First-principles data

Q: What does WC give for tetragonal NaBaAgHfS$_4$ (space group I$\bar{4}$, no. 82)?
A: The hole mass (harmonic mean over directions) is 0.826 m_e.

Q: What does r²SCAN give for orthorhombic InAl$_3$As$_3$P (space group Amm2, no. 38)?
A: The volume is 23.5 Å³/atom.

Task: estimate the LDA result for rhombohedral Co$_2$PtAl$_4$ (space group R3m, no. 160) (R3m order with 75% unlike pairs) (remark: doubtful: it includes the strain energy of another functional's geometry).
Answer: formation energy -0.69 eV/atom

Q: What does r²SCAN give for tetragonal BaPt$_3$Si (space group P4/nmm, no. 129)?
A: The density of states within about 0.2 eV of the Fermi level is 0.216 states/eV per atom, the shear modulus (Hill average) is 49.59 GPa, the Young's modulus (Hill average) is 131.5 GPa, the elastic constant C11 is 185.6 GPa, the elastic constant C12 is 72.38 GPa and the elastic constant C13 is 109.7 GPa.

Q: What does BEEF-vdW give for orthorhombic Ge$_3$SeTe$_2$ (space group Pmmn, no. 59) (-1.2% uniaxial strain along [100])?
A: The energy relative to the unstrained cell is 0.888 meV/atom and the uniaxial stress, positive in tension is -0.807 GPa.

Q: What does SevenNet-l3i5 (machine-learned potential) give for orthorhombic TiVGe$_4$ (space group F222, no. 22) (+2.4% biaxial strain in the (001) plane)?
A: The volume is 16.0 Å³/atom.

Experimentally, CS14 (R-3m) at ambient pressure has a = 10.668, c = 11.551 Å (diffraction).
Q: What does r2SCAN+D3(BJ) give for rhombohedral CS$_{14}$ (space group R$\bar{3}$m, no. 166) (at 3 GPa)?
A: The lattice constant a is 10.17 Å, the lattice constant c is 10.97 Å, the density is 2.339 g/cm³, the mean distance to the nearest neighbour is 1.949 Å, the shortest distance from C to its first shell of neighbours is 1.550 Å and the longest distance from C to its first shell of neighbours is 1.550 Å.

Task: estimate the LDA result for Pt2PdMn3 (space group P3m1) (remark: not the ground state; doubtful: it includes the strain energy of another functional's geometry).
Answer: formation energy 0.34 eV/atom